DFT results

SnPt3SSe7 (space group P3m1), +1.6% biaxial strain in the (0001) plane by PBE+D3(BJ) → average volume per atom 21.0 A^3/atom
B2 AlCo (space group No. 221) by MEAM (force field) → average volume per atom 11.7 A^3/atom
TaPbO3 (space group No. 221) by optB88-vdW → average volume per atom 13.6 A^3/atom
Co2Cr (space group No. 139) by PET-OMat-S (machine-learned potential) → average volume per atom 10.7 A^3/atom
CrWO6 (space group No. 65) by r2SCAN → average volume per atom 13.9 A^3/atom
Al2Ta3C3Si2 (space group No. 160), (10-10) in-plane biaxial strain of -0.75% by PBEsol → average volume per atom 12.6 A^3/atom
rock-salt LuS, (110) in-plane biaxial strain of -3% by rSCAN → average volume per atom 18.6 A^3/atom [lab value: unstrained LuS (Fm-3m): volume = 18.85 Å³/atom (diffraction)]
FeKCl4 (space group No. 14), non-spin-polarized by r2SCAN → average volume per atom 27.0 A^3/atom [lab value: FeKCl4 (P21): volume = 29.37 Å³/atom (293 K, diffraction)]
Pt7Si4 (space group No. 187) by PBE → average volume per atom 15.9 A^3/atom
Zr4C3N (space group No. 166), (0001) in-plane biaxial strain of -1.5% by vdW-DF2 → average volume per atom 13.4 A^3/atom
K2SeO (space group No. 186) by LDA → average volume per atom 22.4 A^3/atom
Cd2HgS3 (space group I-4m2), -1% biaxial strain in the (001) plane by Stillinger-Weber (force field) → average volume per atom 24.6 A^3/atom